r²SCAN predicts that monoclinic MgCd₂HgTe₄ (Pm) (pressure: 2 GPa) (remark: without LO-TO splitting) has a highest zone-center phonon of 267 cm⁻¹. r²SCAN gives monoclinic CaYLiS₃ (C2/m) (remark: without LO-TO splitting) a highest zone-center phonon of 413 cm⁻¹. r²SCAN gives Rb2ThBr2I4 (C2/m) (on the lattice of Cs2ThBr2I4) (remark: without LO-TO splitting) a highest zone-center phonon of 185 cm⁻¹. PET-MAD-S 1.6 (machine-learned potential) predicts that tetragonal Ti₃MoAl₂ (P4/mmm) (remark: without LO-TO splitting) has a highest zone-center phonon of 336 cm⁻¹. PET-OMat-S (machine-learned potential) gives hexagonal AuSn (P-6m2) (remark: without LO-TO splitting) a highest zone-center phonon of 108 cm⁻¹. r²SCAN predicts that orthorhombic MgCd₃S₃Te (Pmn2₁) (at the lattice parameters of MgHg₃S₃Te) (remark: without LO-TO splitting) has a highest zone-center phonon of 329 cm⁻¹. PET-OMat-S (machine-learned potential) predicts that triclinic SnPbGe₂Si₈ (P1) (+1.2% (010) biaxial strain) (remark: without LO-TO splitting) has a highest zone-center phonon of 474 cm⁻¹. PBEsol gives trigonal AuSnSb (P3m1) (pressure: 3 GPa) (remark: without LO-TO splitting) a highest zone-center phonon of 136 cm⁻¹. PBEsol gives Nb6PtSn (Pm-3) (remark: without LO-TO splitting) a highest zone-center phonon of 231 cm⁻¹. PBEsol gives monoclinic SrBiSe₃ (C2/m) (remark: without LO-TO splitting) a highest zone-center phonon of 215 cm⁻¹. MACE-MPA-0 (machine-learned potential) predicts that rhombohedral ZrMo₂N₃ (R32) (remark: doubtful: it relaxed to a cell whose proportions differ from the given one's by over 8%; without LO-TO splitting) has a highest zone-center phonon of 498 cm⁻¹. r2SCAN+D3(BJ)-ATM gives trigonal ScCuS₂ (P3m1) (remark: without LO-TO splitting) a highest zone-center phonon of 378 cm⁻¹. r²SCAN predicts that trigonal SnGe₆C (P3m1) (uniaxial strain ε = +1.5% along [0001]) (remark: without LO-TO splitting) has a highest zone-center phonon of 580 cm⁻¹. PET-OMat-S (machine-learned potential) predicts that trigonal CsLiZnF₆ (P312) (strained +1.5% in shear between [11-20] and [1-100]) (remark: without LO-TO splitting) has a highest zone-center phonon of 439 cm⁻¹. r2SCAN+D3(BJ) gives Ge2SSe3 (Cm) (-3.6% biaxial strain in the (001) plane, other dimensions held) (remark: without LO-TO splitting) a highest zone-center phonon of 422 cm⁻¹. r²SCAN predicts that monoclinic W₅Ta₄ (C2/m) (remark: without LO-TO splitting) has a highest zone-center phonon of 203 cm⁻¹. r²SCAN gives tetragonal Li₂CdI₄ (P-42m) (remark: without LO-TO splitting) a highest zone-center phonon of 297 cm⁻¹. PBEsol gives hexagonal SrPdP (P-6m2) (remark: without LO-TO splitting) a highest zone-center phonon of 309 cm⁻¹. rVV10 predicts that monoclinic SnHfTa₂S₈ (P2/m) (remark: without LO-TO splitting) has a highest zone-center phonon of 338 cm⁻¹. MACE-MPA-0 (machine-learned potential) gives tetragonal KNbO₃ (P4mm) (remark: without LO-TO splitting) a highest zone-center phonon of 627 cm⁻¹. Experimentally, KNbO3 (orthorhombic perovskite, Amm2) has a highest zone-centre phonon of 600 cm⁻¹ (ceramic, 300 K, Raman). AM05 predicts that orthorhombic ordered Ge₀.₂₅Si₀.₇₅ (Pmmn) (remark: without LO-TO splitting) has a highest zone-center phonon of 498 cm⁻¹. In the lab, Ge0.25Si0.75 (diamond-type random alloy, Fd-3m) shows a highest zone-centre phonon of 502 cm⁻¹ (film, 300 K, Raman scattering). PBEsol gives tetragonal PtZn₃ (P4/mmm) (remark: without LO-TO splitting) a highest zone-center phonon of 187 cm⁻¹. PBEsol gives zircon-type CaCrO₄ (remark: without LO-TO splitting) a highest zone-center phonon of 942 cm⁻¹. PBEsol gives monoclinic Cs₂NaGaI₄ (P2/m) (remark: without LO-TO splitting) a highest zone-center phonon of 120 cm⁻¹.